Computed values

1. β-palladium hydride: HSEsol lattice constant a 4.053 Å; vs experiment: a = 4.02 Å (diffraction)
2. NASICON-type RbTi2P3O12: LAK lattice constant a 8.350 Å, lattice constant c 23.684 Å; vs experiment: a = 8.35, c = 23.43 Å (rhombohedral)
3. monoclinic KSb (P2_1/c): LAK lattice constant a 7.341 Å, lattice constant b 7.032 Å, lattice constant c 13.629 Å, cell angle β 115.79 degrees; vs experiment: a = 7.156, b = 6.917, c = 13.355 Å (diffraction, on the paper's own axes)
4. triclinic BiAgP2S6 (P-1): revPBE+D3 lattice constant a 6.325 Å, lattice constant b 6.965 Å, lattice constant c 9.277 Å, cell angle α 90.83 degrees, cell angle β 92.53 degrees, cell angle γ 93.83 degrees; vs experiment: a = 6.383, b = 7.144, c = 9.537 Å (single crystal, 298 K, single-crystal X-ray diffraction, on the paper's own axes)
5. cubic Eu3Fe5O12 (europium iron garnet) (Ia-3d): BLYP lattice constant a 12.707 Å; vs experiment: a = 12.498 Å (garnet)
6. ilmenite nickel titanium oxide (R-3): GGA-PBEsol lattice constant a 5.004 Å, lattice constant c 13.559 Å; vs experiment: a = 5.03, c = 13.784 Å (295 K, powder X-ray diffraction)
7. trigonal CsTa3O12Se2 (P-3m1): BLYP lattice constant a 5.641 Å, lattice constant c 11.215 Å; vs experiment: a = 5.515, c = 10.571 Å (293 K, diffraction)
8. bowieite (rhodium sesquisulfide): BLYP lattice constant a 8.736 Å, lattice constant b 6.158 Å, lattice constant c 6.318 Å; vs experiment: a = 8.462, b = 5.985, c = 6.138 Å (diffraction, on the paper's own axes)